| Compound | Symmetry | Theory | Remark | Highest zone-center phonon [cm⁻¹] | measured |
|---|---|---|---|---|---|
| Ba$_2$Mg$_2$MnF$_{10}$ | C2/m, #12 | r2SCAN+U | has imaginary modes; without LO-TO splitting | 524 | - |
| Sr2Ag(AsO4)2 | C2/m | r2SCAN | without LO-TO splitting | 887 | - |
| KGdS$_2$ | R$\bar{3}$m, #166 | r2SCAN+rVV10 | without LO-TO splitting | 271 | - |
| YScSe$_3$ | R3, #146 | r2SCAN+rVV10 | without LO-TO splitting | 281 | - |
| Ga2SiS | I-42d | r2SCAN | without LO-TO splitting | 412 | - |
| TiCrAs | P-62m | r2SCAN | without LO-TO splitting | 323 | - |
| Ti$_3$RuO$_8$ | Immm, #71 | PBEsol+U | has imaginary modes; without LO-TO splitting | 786 | - |
| RbVBr3 | P-3c1 | r2SCAN+U+rVV10 | has imaginary modes; without LO-TO splitting | 257 | - |
| TbGa$_6$ | P4/nbm, #125 | r2SCAN | has imaginary modes; without LO-TO splitting | 266 | - |
| MnO$_2$ | Fd$\bar{3}$m, #227 | r2SCAN+U | without LO-TO splitting | 645 | highest zone-centre phonon 640 cm⁻¹ (lambda, delithiated spinel, powder, ex situ Raman mapping) |
| CsH$_2$PO$_3$ | P2$_1$/c, #14 | r2SCAN | without LO-TO splitting | 3056 | - |
| Na2Ba6Nb2O9(PO4)2 | P-3m1 | r2SCAN | has imaginary modes; without LO-TO splitting | 1103 | - |
| ZrSi2-type HfSi$_2$ | - | r2SCAN | without LO-TO splitting | 454 | - |
| Ag$_4$SiO$_4$ | P4$_2$/n, #86 | r2SCAN | without LO-TO splitting | 884 | - |
| SrRhTeO$_6$ | P$\bar{3}$1c, #163 | r2SCAN | without LO-TO splitting | 700 | - |
| covellite CuS | P63/mmc | r2SCAN | has imaginary modes; without LO-TO splitting | 451 | CuS (hexagonal covellite, P63/mmc): highest zone-centre phonon 474.6 cm⁻¹ (powder, nanostructure, Raman spectroscopy) |